DFT results

Sn2CGe (space group No. 156)
functional: LAK
calculated band gap: 0.00 eV

KLaTa2O6 (space group P4/mmm)
functional: PBE
calculated band gap: 0.00 eV

trititanium aluminide (Ti3Al) (space group No. 194), +0.5% uniaxial strain along [0001]
functional: r2SCAN
calculated band gap: 0.00 eV
lab value: unstrained Ti3Al (P63/mmc): band gap 0 eV (metallic, no gap)

Pb2SnGe (space group No. 115), -1% uniaxial strain along [110]
functional: PBEsol
calculated band gap: 0.00 eV

dirhodium trisulfide (Rh2S3) (space group No. 167)
functional: r2SCAN
calculated band gap: 0.65 eV
lab value: Rh2S3 (Pbcn): band gap 0.8 eV (300 K, thermal activation)

CaPbS2 (space group No. 123), on the lattice of CaPbSe2
functional: revPBE
calculated band gap: 1.19 eV

HfTi3Si3Ge (space group No. 6), -0.8% biaxial strain in the (010) plane
functional: PBEsol
calculated band gap: 0.00 eV

YPt2 (space group No. 227)
functional: rev-vdW-DF2
calculated band gap: 0.00 eV
lab value: band gap 0 eV (C15, a metal, no gap)

beta-trisilicon tetranitride (space group No. 176), at 9 GPa
functional: PBE
calculated band gap: 4.43 eV
lab value: Si3N4 (amorphous) at ambient pressure: band gap 5.0 eV (stoichiometric)

gallium(III) antimonide (GaSb), +0.8% uniaxial strain along [001]
functional: PBE+D3
calculated band gap: 0.00 eV
lab value: unstrained GaSb (zincblende, F-43m): band gap 0.75 eV (300 K)

indium trifluoride (InF3) (space group No. 221)
functional: r2SCAN
calculated band gap: 4.85 eV
lab value: InF3 (R-3c): band gap 8.2 eV

HfZrCrN3 (space group No. 156)
functional: HSEsol
calculated band gap: 0.00 eV

PbHfO2S (space group No. 123)
functional: LDA
calculated band gap: 1.33 eV

PbGeSSe (space group Pmn21), +1.5% shear strain between [001] and [100]
functional: PBEsol
calculated band gap: 0.32 eV

MoSeTe (space group P-6m2)
functional: rev-vdW-DF2
calculated band gap: 0.56 eV

hydrogen (H) (space group No. 65), +2.25% shear strain between [010] and [100]
functional: HSE06@PBE
calculated band gap: 9.81 eV
lab value: unstrained H2 (P63/mmc): band gap 14.5 eV (vacuum-ultraviolet absorption)

Hf3SiO8 (space group No. 71), -2.25% biaxial strain in the (100) plane
functional: GW (G₀W₀@PBE)
calculated band gap: 4.38 eV

FeCoMn2 (space group No. 216), +2% biaxial strain in the (111) plane
functional: PBE
calculated band gap: 0.00 eV

HfZr2SnO8 (space group No. 115)
functional: PBEsol
calculated band gap: 2.53 eV

lithium aluminum tetrafluoride (LiAlF4) (space group No. 65)
functional: PBEsol
calculated band gap: 7.46 eV

AgTlTe (space group No. 62)
functional: HSE06
calculated band gap: 1.03 eV

Ge3SO6 (space group No. 63), at 2 GPa
functional: PBE0@PBE
calculated band gap: 4.66 eV

hafnium(IV) selenide (HfSe2), free-standing 2D crystal, +2.4% uniaxial strain in its plane, at right angles to a shortest lattice vector
functional: PBEsol
calculated band gap: 0.45 eV

Mg3SnGe2Si2N8 (space group No. 1)
functional: HSE06@PBE
calculated band gap: 2.69 eV